Computed values

Within PET-OMAD-S (machine-learned potential), CuSi2P3 in Imm2 (-2% biaxial strain in the (100) plane) is found to have a directionally averaged lattice thermal conductivity κ$_{L}$ at 300 K of 23.00 W/m·K and a direction-averaged lattice contribution to the thermal conductivity at 300 K with every element isotopically pure of 23.37 W/m·K.

zinc-blende CdS in F-43m was studied in PET-MAD-S 1.6 (machine-learned potential), where its directionally averaged lattice thermal conductivity κ$_{L}$ at 300 K equals 15.72 W/m·K and its direction-averaged lattice contribution to the thermal conductivity at 300 K with every element isotopically pure equals 16.61 W/m·K. As measured, CdS (P63mc) has a thermal conductivity of 15.9 W/(m K) (287 K).

Within DFT-PBEsol, cubic SrF$_{2}$ (started as Pnma) (remark: doubtful: a label or description may not fit the structure that was computed) is found to have a directionally averaged lattice thermal conductivity κ$_{L}$ at 300 K of 8.072 W/m·K and a direction-averaged lattice contribution to the thermal conductivity at 300 K with every element isotopically pure of 8.083 W/m·K. When it is measured, the thermal conductivity is 0.1 W/(cm K), or 10 W/(m K).

Sn3Ge5 in P-43m was studied in DFT (r2SCAN) (remark: metallic, and in good metals electrons carry most of the heat; the lattice part leaves out scattering by electrons, so may be too high), where its directionally averaged lattice thermal conductivity κ$_{L}$ at 300 K equals 26.88 W/m·K and its direction-averaged lattice contribution to the thermal conductivity at 300 K with every element isotopically pure equals 29.14 W/m·K.

Within PET-OMAD-S (machine-learned potential), Al$_{4}$PAs$_{2}$Sb in R3m (at 6 GPa) is found to have a directionally averaged lattice thermal conductivity κ$_{L}$ at 300 K of 11.91 W/m·K, a lattice thermal conductivity perpendicular to the c axis at 300 K of 15.03 W/m·K and a direction-averaged lattice contribution to the thermal conductivity at 300 K with every element isotopically pure of 11.94 W/m·K.

cubic BAs in F-43m (-1% uniaxial strain along [001]) was studied in DFT-PBEsol, where its directionally averaged lattice thermal conductivity κ$_{L}$ at 300 K equals 1200 W/m·K, its lattice thermal conductivity perpendicular to the c axis at 300 K equals 1211 W/m·K, its lattice thermal conductivity κ$_{L}$ along c at 300 K equals 1179 W/m·K and its direction-averaged lattice contribution to the thermal conductivity at 300 K with every element isotopically pure equals 1379 W/m·K. As measured, unstrained BAs (F-43m) has a thermal conductivity of 1500 W/(m K) (295 K, nanosecond TDTR). As measured, unstrained BAs (zincblende, F-43m) has a thermal conductivity of 1260 W/(m K) (single crystal, 298 K, isotopically pure 10B, highest of many spots, time-domain thermoreflectance).

Within PET-MAD-S 1.6+D3(BJ) (machine-learned potential), Ga2Te5 in I4/m is found to have a directionally averaged lattice thermal conductivity κ$_{L}$ at 300 K of 3.081 W/m·K, a lattice thermal conductivity perpendicular to the c axis at 300 K of 2.674 W/m·K, a lattice thermal conductivity κ$_{L}$ along c at 300 K of 3.896 W/m·K and a direction-averaged lattice contribution to the thermal conductivity at 300 K with every element isotopically pure of 3.144 W/m·K.

LiVOsSn in F-43m was studied in DFT (r2SCAN), where its directionally averaged lattice thermal conductivity κ$_{L}$ at 300 K equals 11.05 W/m·K and its direction-averaged lattice contribution to the thermal conductivity at 300 K with every element isotopically pure equals 11.30 W/m·K.

Within DFT (r2SCAN), SrPbAlNbO$_{6}$ in F-43m is found to have a directionally averaged lattice thermal conductivity κ$_{L}$ at 300 K of 4.256 W/m·K and a direction-averaged lattice contribution to the thermal conductivity at 300 K with every element isotopically pure of 4.261 W/m·K.

Ga$_{2}$BN$_{2}$P in Imm2 (-1% uniaxial strain along [001]) was studied in PET-MAD-S 1.6 (machine-learned potential), where its directionally averaged lattice thermal conductivity κ$_{L}$ at 300 K equals 81.34 W/m·K and its direction-averaged lattice contribution to the thermal conductivity at 300 K with every element isotopically pure equals 87.98 W/m·K.

ordered Ge$_{0.25}$Si$_{0.75}$ in P3m1 (at 2 GPa) was studied in PET-MAD-S 1.6 (machine-learned potential), where its directionally averaged lattice thermal conductivity κ$_{L}$ at 300 K equals 87.83 W/m·K, its lattice thermal conductivity perpendicular to the c axis at 300 K equals 97.44 W/m·K, its lattice thermal conductivity κ$_{L}$ along c at 300 K equals 68.60 W/m·K and its direction-averaged lattice contribution to the thermal conductivity at 300 K with every element isotopically pure equals 99.67 W/m·K. As measured, Ge0.25Si0.75 (alloy, amorphous) has a thermal conductivity of 0.76 W/(m K) (298 K, cross-plane, sputtered film), a thermal conductivity of 0.76 W/(m K) (298 K, sputtered film, out-of-plane) and a thermal conductivity of 0.76 W/(m K) (film, differential 3-omega).

Within PET-MAD-S 1.6+D3(BJ) (machine-learned potential), 1T-SnSe$_{2}$ in P-3m1 (at 2 GPa) is found to have a directionally averaged lattice thermal conductivity κ$_{L}$ at 300 K of 6.090 W/m·K, a lattice thermal conductivity perpendicular to the c axis at 300 K of 8.001 W/m·K, a lattice thermal conductivity κ$_{L}$ along c at 300 K of 2.267 W/m·K and a direction-averaged lattice contribution to the thermal conductivity at 300 K with every element isotopically pure of 6.216 W/m·K. When SnSe2 (P-3m1) at ambient pressure is measured, the thermal conductivity is 6.9 W/(m K) (single crystal, in the basal plane, 300 K, laser flash) and the thermal conductivity is 0.9 W/(m K) (single crystal, along c, 300 K, laser flash).